Simulation summary

crystal, symmetry, case, functional, result, measured
Zr₂TiWN₄ (zirconium titanium tungsten nitride), No. 12, "biaxial ε_∥ = -1.5%, (100) plane", DFT-r2SCAN, lattice parameter a 10.33 Å; unit-cell edge length b 3.088 Å; c-axis lattice parameter 5.476 Å; D_calc 9.107 g/cm^3; average distance from each atom to its closest neighbor 2.153 Å; minimum first-shell distance around Zr 2.222 Å, -
Ni2CuSn, F-43m, -, DFT-r2SCAN, lattice parameter a 5.933 Å; D_calc 9.531 g/cm^3; average distance from each atom to its closest neighbor 2.569 Å, -
CuSi (copper silicide), No. 71, -, DFT-r2SCAN, lattice parameter a 2.508 Å; unit-cell edge length b 3.646 Å; c-axis lattice parameter 12.10 Å; D_calc 5.503 g/cm^3; average distance from each atom to its closest neighbor 2.416 Å; d_min(Cu–any atom) 2.427 Å, -
ordered NbCoGe₀.₅Si₀.₅, No. 26, pressure: 4 GPa, DFT-r2SCAN, lattice parameter a 3.656 Å; unit-cell edge length b 7.021 Å; c-axis lattice parameter 6.226 Å; D_calc 8.403 g/cm^3; average distance from each atom to its closest neighbor 2.392 Å; minimum first-shell distance around Nb 2.612 Å, -
ordered In₀.₅Sc₀.₅N, No. 164, ordered P3̄m1 structure with 50% unlike-atom pairs, DFT-HSE06, lattice parameter a 3.727 Å; c-axis lattice parameter 9.284 Å; D_calc 5.585 g/cm^3; average distance from each atom to its closest neighbor 2.152 Å, -
HgSnS (mercury tin sulfide), No. 63, pressure: 0.5 GPa, r2SCAN+rVV10, lattice parameter a 3.744 Å; unit-cell edge length b 14.23 Å; c-axis lattice parameter 5.846 Å; D_calc 7.494 g/cm^3; average distance from each atom to its closest neighbor 2.700 Å; minimum first-shell distance around Hg 2.923 Å, -
antiperovskite Sr₃GeO, No. 62, -1.2% uniaxial deformation along [010], DFT-r2SCAN, lattice parameter a 7.178 Å; unit-cell edge length b 10.00 Å; c-axis lattice parameter 7.164 Å; D_calc 4.538 g/cm^3; average distance from each atom to its closest neighbor 2.681 Å; minimum first-shell distance around Sr 2.540 Å, "Sr3GeO (Pnma): a = 7.133, b = 10.097, c = 7.145 Å (diffraction, on the paper's own axes)"
C₁₈H₁₀S₄, No. 2, pressure: 4 GPa, r2SCAN+D3(BJ), lattice parameter a 6.583 Å; unit-cell edge length b 6.938 Å; c-axis lattice parameter 7.825 Å; D_calc 1.853 g/cm^3; average distance from each atom to its closest neighbor 1.235 Å; minimum first-shell distance around S 1.641 Å, -
ordered BiSbS₀.₅Te₂.₅, No. 10, "biaxial ε_∥ = +0.5%, (001) plane", HSE06+D3, lattice parameter a 7.395 Å; unit-cell edge length b 4.274 Å; c-axis lattice parameter 10.44 Å; D_calc 6.901 g/cm^3; average distance from each atom to its closest neighbor 3.000 Å; minimum first-shell distance around Bi 3.031 Å, -
Cu2CdSnTe4, I-42m, +1.2% biaxial strain in the (110) plane, DFT-r2SCAN, lattice parameter a 6.264 Å; c-axis lattice parameter 12.52 Å; D_calc 5.871 g/cm^3; average distance from each atom to its closest neighbor 2.656 Å; minimum first-shell distance around Te 2.594 Å; longest Te–neighbour distance in the first coordination sphere 2.860 Å, "unstrained Cu2CdSnTe4 (tetragonal, I-42m): a = 6.198, c = 12.256 Å, density 6.1318 g/cm³ (calculated from lattice parameters, X-ray diffraction)"
Sc-Ni compound Sc₃Ni, No. 63, "biaxial ε_∥ = -3%, (001) plane", DFT-r2SCAN, lattice parameter a 3.226 Å; unit-cell edge length b 10.84 Å; c-axis lattice parameter 9.216 Å; D_calc 3.989 g/cm^3; average distance from each atom to its closest neighbor 2.572 Å; minimum first-shell distance around Sc 2.553 Å, -
Bi₃Se₄ (bismuth selenide), No. 166, "biaxial ε_∥ = -1%, (0001) plane", r2SCAN+D3(BJ), lattice parameter a 4.278 Å; c-axis lattice parameter 38.34 Å; D_calc 7.728 g/cm^3; average distance from each atom to its closest neighbor 2.895 Å; minimum first-shell distance around Bi 2.841 Å; longest Bi–neighbour distance in the first coordination sphere 3.165 Å, "unstrained Bi3Se4 (R-3m): a = 4.23, c = 40.4 Å (powder XRD)"
Co₄Si (cobalt silicide), No. 87, ISPIN = 1, DFT-r2SCAN, lattice parameter a 5.397 Å; c-axis lattice parameter 3.468 Å; D_calc 8.673 g/cm^3; average distance from each atom to its closest neighbor 2.394 Å, -
C₃₀H₁₀F₆N₂O₄S₂, No. 14, pressure: 4 GPa, r2SCAN+D3(BJ), lattice parameter a 16.78 Å; unit-cell edge length b 4.733 Å; c-axis lattice parameter 12.63 Å; D_calc 2.121 g/cm^3; average distance from each atom to its closest neighbor 1.243 Å; minimum first-shell distance around H 1.074 Å, "C30H10F6N2O4S2 (P21/c): a = 18.764, b = 4.777, c = 13.468 Å (single crystal, 296 K, single-crystal X-ray diffraction, on the paper's own axes)"
RbKCdO2, I4mm, -1.5% biaxial strain in the (001) plane, DFT-HSE06, lattice parameter a 3.987 Å; c-axis lattice parameter 14.52 Å; D_calc 3.871 g/cm^3; average distance from each atom to its closest neighbor 2.297 Å; minimum first-shell distance around O 1.967 Å; longest O–neighbour distance in the first coordination sphere 1.970 Å, -
Ca-Au-Ag-Tl compound Ca₃Au₂AgTl₃, No. 189, -, DFT-r2SCAN, lattice parameter a 8.139 Å; c-axis lattice parameter 3.853 Å; D_calc 9.279 g/cm^3; average distance from each atom to its closest neighbor 3.012 Å; minimum first-shell distance around Ca 3.142 Å; longest Ca–neighbour distance in the first coordination sphere 3.853 Å, -
In2Ga3P5, Cm, +1.2% uniaxial strain along [010], DFT-HSE06, lattice parameter a 13.17 Å; unit-cell edge length b 4.022 Å; c-axis lattice parameter 9.753 Å; D_calc 4.385 g/cm^3; average distance from each atom to its closest neighbor 2.404 Å; minimum first-shell distance around P 2.359 Å, -
Zr₄N₃ (zirconium nitride), No. 160, "biaxial ε_∥ = +1.6%, (0001) plane", DFT-r2SCAN, lattice parameter a 3.289 Å; c-axis lattice parameter 31.75 Å; D_calc 6.816 g/cm^3; average distance from each atom to its closest neighbor 2.286 Å; minimum first-shell distance around Zr 2.246 Å; longest Zr–neighbour distance in the first coordination sphere 2.358 Å, -
C₈H₅ClN₄, No. 2, -, r2SCAN+D3(BJ), lattice parameter a 3.690 Å; unit-cell edge length b 9.887 Å; c-axis lattice parameter 11.26 Å; D_calc 1.612 g/cm^3; average distance from each atom to its closest neighbor 1.218 Å; minimum first-shell distance around C 1.081 Å, "a = 3.755, b = 10.098, c = 11.314 Å (187 K, X-ray diffraction, on the paper's own axes)"
CoPdZrSi₂ (cobalt palladium zirconium silicide), No. 22, I4̄m2-type ordering, DFT-r2SCAN, lattice parameter a 5.370 Å; unit-cell edge length b 5.372 Å; c-axis lattice parameter 10.06 Å; D_calc 7.160 g/cm^3; average distance from each atom to its closest neighbor 2.440 Å, -
AgAlSeSO₈, No. 8, -, DFT-HSE06, lattice parameter a 8.099 Å; unit-cell edge length b 5.177 Å; c-axis lattice parameter 7.662 Å; D_calc 3.870 g/cm^3; average distance from each atom to its closest neighbor 1.630 Å, -
BaLa₂O₄ (barium lanthanum oxide), No. 227, -, DFT-HSE06, lattice parameter a 10.46 Å; D_calc 5.563 g/cm^3; average distance from each atom to its closest neighbor 2.463 Å, -
BaIrGeO6, P312, -1% biaxial strain in the (0001) plane, DFT-r2SCAN, lattice parameter a 5.076 Å; c-axis lattice parameter 5.851 Å; D_calc 6.335 g/cm^3; average distance from each atom to its closest neighbor 1.989 Å; minimum first-shell distance around Ba 2.672 Å; longest Ba–neighbour distance in the first coordination sphere 2.672 Å, -
C₁₈H₄I₄N₄S₄, No. 2, pressure: 4 GPa, r2SCAN+rVV10, lattice parameter a 6.296 Å; unit-cell edge length b 7.367 Å; c-axis lattice parameter 10.33 Å; D_calc 3.369 g/cm^3; average distance from each atom to its closest neighbor 1.410 Å; minimum first-shell distance around N 1.300 Å, -
Ge₂SnTe₄, No. 12, "biaxial ε_∥ = -0.8%, (001) plane", DFT-r2SCAN, lattice parameter a 15.83 Å; unit-cell edge length b 4.074 Å; c-axis lattice parameter 7.295 Å; D_calc 6.094 g/cm^3; average distance from each atom to its closest neighbor 2.898 Å; minimum first-shell distance around Te 2.819 Å, -
Hf-Zn compound Hf₆Zn₇, No. 166, -, DFT-r2SCAN, lattice parameter a 5.199 Å; c-axis lattice parameter 28.67 Å; D_calc 11.35 g/cm^3; average distance from each atom to its closest neighbor 2.708 Å, -
Mn-Co-Ga compound MnCo₅Ga₂, No. 139, -, DFT-PBEsol, lattice parameter a 4.016 Å; c-axis lattice parameter 11.27 Å; D_calc 8.938 g/cm^3; average distance from each atom to its closest neighbor 2.438 Å; minimum first-shell distance around Ga 2.479 Å; longest Ga–neighbour distance in the first coordination sphere 2.483 Å, -
SrZnBiF, P4/nmm, +1% biaxial strain in the (001) plane, DFT-r2SCAN, lattice parameter a 4.412 Å; c-axis lattice parameter 9.437 Å; D_calc 6.887 g/cm^3; average distance from each atom to its closest neighbor 2.674 Å; minimum first-shell distance around Sr 2.537 Å; longest Sr–neighbour distance in the first coordination sphere 2.537 Å, -
TaPt₃Se₈ (tantalum platinum selenide), No. 12, pressure: 8 GPa, r2SCAN+D3(BJ), lattice parameter a 21.09 Å; unit-cell edge length b 3.622 Å; c-axis lattice parameter 6.321 Å; D_calc 10.07 g/cm^3; average distance from each atom to its closest neighbor 2.500 Å; minimum first-shell distance around Se 2.465 Å, -
Nb₃AlN₂ (niobium aluminum nitride), No. 194, -, DFT-r2SCAN, lattice parameter a 3.087 Å; c-axis lattice parameter 19.09 Å; D_calc 7.036 g/cm^3; average distance from each atom to its closest neighbor 2.293 Å; minimum first-shell distance around Nb 2.173 Å; longest Nb–neighbour distance in the first coordination sphere 2.190 Å, -
Y-Hf-Rh compound Y₄HfRh₅, No. 123, +0.5% uniaxial deformation along [001], DFT-r2SCAN, lattice parameter a 3.333 Å; c-axis lattice parameter 17.49 Å; D_calc 8.964 g/cm^3; average distance from each atom to its closest neighbor 2.889 Å; minimum first-shell distance around Hf 2.796 Å; longest Hf–neighbour distance in the first coordination sphere 2.796 Å, -
TmFeRhPb4, Pnma, -, DFT-PBE, lattice parameter a 20.66 Å; unit-cell edge length b 3.639 Å; c-axis lattice parameter 9.040 Å, -